In the lab, the (110) surface of ZnS (F-43m) shows an ionisation energy of 7.5 eV ((110) face, photoemission). A (110)-oriented surface of zinc-blende ZnS (15.1 Å thin film) was studied in PBE, where its valence band maximum below the vacuum level equals 6.04 eV. Within PBE, a (010) surface slab of InGaAlAs$_{3}$ (~10 Å slab cut parallel to {100} of the tetragonal parent structure, with P occupying the outermost As sites) is found to have a valence band maximum below the vacuum level of 5.11 eV. Within PBE, a sheet of Ga3Se2S is found to have a valence band maximum below the vacuum level of 5.95 eV. Within PBE, a (11-20)-oriented surface of alpha-LiGaO$_{2}$ (R-3m) (7.2 Å thin film) is found to have a valence band maximum below the vacuum level of 5.75 eV. Within LDA, a (100)-oriented surface of CdSiO$_{3}$ (C2/m) (6.7 Å thin film) is found to have a valence band maximum below the vacuum level of 7.41 eV. A (100)-oriented surface of In$_{2}$GaP$_{3}$ (Imm2) (6.0 Å thin film) was studied in PBE+D3(BJ), where its valence band maximum below the vacuum level equals 5.08 eV. Within PBEsol, a two-dimensional crystal of GeSb$_{2}$Se$_{2}$Te$_{2}$ (R3m) (1-layer-thick film) (remark: doubtful) is found to have a valence band maximum below the vacuum level of 4.28 eV. Within PBEsol, a (010)-oriented surface of ordered Sc$_{0.5}$Al$_{0.5}$N (C2/m) (7.6 Å thin film) is found to have a valence band maximum below the vacuum level of 3.86 eV. A (11-20)-oriented surface of BaYbPBr (R3m) (8.9 Å thin film) was studied in HSEsol (remark: 4f levels left out), where its valence band maximum below the vacuum level equals 3.85 eV. A (0001)-oriented surface of Al$_{2}$S$_{3}$ (R-3c) (10.9 Å thin film) was studied in WC, where its valence band maximum below the vacuum level equals 7.25 eV. A two-dimensional crystal of ScGeBiTe$_{4}$ (R3m) (1-layer-thick film) was studied in r2SCAN (remark: doubtful), where its valence band maximum below the vacuum level equals 5.99 eV. A (100)-oriented surface of Ga$_{3}$As$_{2}$P (I-4m2) (4.0 Å thin film) was studied in PBE, where its valence band maximum below the vacuum level equals 5.23 eV. A (010)-oriented surface of CsBaI$_{3}$ (Pnma) (10.5 Å thin film) was studied in WC, where its valence band maximum below the vacuum level equals 5.54 eV. Within PBEsol, a (11-20) surface slab of ZnSiPAs (ca. 8 Å thick, in the ordered crystal's own setting, outermost As sites occupied by Sb) is found to have a valence band maximum below the vacuum level of 4.68 eV. A sheet of CdCl2 (R-3m) (4 layers) was studied in PBE+D3(BJ), where its valence band maximum below the vacuum level equals 7.94 eV. Measurements on the (111) surface of Cu2O (Pn-3m) find an ionisation energy of 5.62 eV (cuprite, simple cubic, (111) face, 300 K, photoemission with 6 eV laser light). Within PBEsol, a (111)-oriented surface of cuprite (Cu$_{2}$O) (9.8 Å thin film) is found to have a valence band maximum below the vacuum level of 4.85 eV. Within rev-vdW-DF2, a two-dimensional crystal of CdTeMoO$_{6}$ (P-42$_{1}$m) (2-layer slab) is found to have a valence band maximum below the vacuum level of 8.20 eV. Within PBE+D3(BJ), a two-dimensional crystal of WSTe (R3m) (2-layer slab) (remark: doubtful) is found to have a valence band maximum below the vacuum level of 5.68 eV. A two-dimensional crystal of ScSbSTe$_{2}$ (R3m) (1-layer-thick film) was studied in optB88-vdW (remark: doubtful), where its valence band maximum below the vacuum level equals 4.23 eV. Within PW91, a (010)-oriented surface of In$_{2}$GaAlSb$_{4}$ (Cm) (6.8 Å thin film) is found to have a valence band maximum below the vacuum level of 4.61 eV. A sheet of Mo2S2SeTe was studied in LDA (remark: doubtful), where its valence band maximum below the vacuum level equals 5.02 eV. A two-dimensional crystal of BP (P6$_{3}$/mmc) (2-layer slab) was studied in r²SCAN+rVV10, where its valence band maximum below the vacuum level equals 5.35 eV. A sheet of SnBiInTe4 (R3m) (2 layers) was studied in rev-vdW-DF2 (remark: doubtful), where its valence band maximum below the vacuum level equals 4.85 eV. A (11-20)-oriented surface of NaYS$_{2}$ (R-3m) (7.9 Å thin film) was studied in rSCAN, where its valence band maximum below the vacuum level equals 5.27 eV.